First-principles data

As1 Ga4 P3 (P$\bar{4}$3m) was studied in GFN1-xTB (tight binding), where its atomic volume equals 22.8 A^3/atom.
Within DFT (PBEsol), In3 N8 Sc2 Y3 (Cm) (+2% equibiaxial strain in (010)) is found to have an atomic volume of 13.3 A^3/atom.
Within DFT (PBE), Cd1 Ge1 In2 O6 (P$\bar{6}$m2) is found to have an atomic volume of 13.7 A^3/atom.
Within SevenNet-0 (machine-learned potential), Fe1 Pt1 (Pm$\bar{3}$m) (remark: not the ground state) is found to have an atomic volume of 14.3 A^3/atom. Experimentally, Fe1 Pt1 (P4/mmm) has a volume of 13.70 Å³/atom (diffraction).
As1 Ga8 P7 (F$\bar{4}$3m) (+2.25% equibiaxial strain in (111)) was studied in GFN1-xTB (tight binding), where its atomic volume equals 23.4 A^3/atom.
Cl2 Mg1 (P4$_{2}$/mnm) (+2% equibiaxial strain in (001)) was studied in PBEsol+D3, where its atomic volume equals 21.6 A^3/atom. When unstrained Cl2 Mg1 (P-3m1) is measured, the volume is 22.68 Å³/atom (diffraction).
β-cristobalite SiO$_{2}$ (Fd$\bar{3}$m) (uniaxial strain ε = -2.4% along [111]) was studied in DFT (PBEsol), where its atomic volume equals 16.9 A^3/atom. As measured, unstrained SiO2 (Fd-3m) has a volume of 15.04 Å³/atom (diffraction).
Within DFT (PBE), 2H-GaSb is found to have an atomic volume of 30.0 A^3/atom.
Sn3Si4C5Ge2 (Cm) (at 1.5 GPa) was studied in DFT (PBE), where its atomic volume equals 15.4 A^3/atom.
Al1 Fe1 Ni6 (P4/mmm) was studied in EAM (force field), where its atomic volume equals 11.5 A^3/atom.
delta′-NbN (P63/mmc) was studied in DFT (PBEsol), where its atomic volume equals 10.6 A^3/atom. As measured, it has a volume of 10.55 Å³/atom (diffraction).
Within MACE-MPA-0 (machine-learned potential), Al1 Nb1 O7 Sr3 (I4mm) is found to have an atomic volume of 13.8 A^3/atom.
MnFeGaAs (P21) was studied in PET-OMat-S (machine-learned potential), where its atomic volume equals 13.3 A^3/atom.
Within DFT (PBEsol), Sr2HfTiO6 (Pmm2) (+1% uniaxial strain along [010]) is found to have an atomic volume of 13.0 A^3/atom.
SnGe3SeTe3 (Cm) was studied in SevenNet-0 (machine-learned potential), where its atomic volume equals 28.6 A^3/atom.
antifluorite Na2S (Fm-3m) (+0.8% biaxial strain in the (001) plane) was studied in DFT-LDA, where its atomic volume equals 22.0 A^3/atom. As measured, unstrained Na2S (Fm-3m) has a volume of 23.39 Å³/atom (diffraction).
Within PET-OMat-S (machine-learned potential), CdZnTe2 (R3m) is found to have an atomic volume of 32.9 A^3/atom.
Within DFT (PBEsol), Ge2 In1 O6 Ta1 (P4/mmm) is found to have an atomic volume of 13.1 A^3/atom.
Within GFN1-xTB (tight binding), C1 Si4 (Imma) is found to have an atomic volume of 17.1 A^3/atom.
Within DFT (r2SCAN), Hg1 I4 Na2 (I$\bar{4}$) (+1% equibiaxial strain in (001)) is found to have an atomic volume of 43.9 A^3/atom.
B2 LaMg (Pm$\bar{3}$m) was studied in MS2, where its atomic volume equals 30.6 A^3/atom. When it is measured, the volume is 31.05 Å³/atom (diffraction).
RbAu (Pm-3m) (+0.75% biaxial strain in the (001) plane) was studied in RPBE, where its atomic volume equals 43.1 A^3/atom. Experimentally, unstrained RbAu (Pm-3m) has a volume of 34.64 Å³/atom (diffraction).
Within DFT (PBE), Ba1 Nb1 O6 Sr1 Zr1 (P4mm) (+1.2% equibiaxial strain in (100)) is found to have an atomic volume of 14.6 A^3/atom.
Within DFT (PBEsol), bütschliite K$_{2}$CaC$_{2}$O$_{6}$ (-1% equibiaxial strain in (10$\bar{1}$0)) is found to have an atomic volume of 13.5 A^3/atom. In experiments on unstrained K2CaC2O6 (R-3m), the volume is 13.83 Å³/atom (diffraction).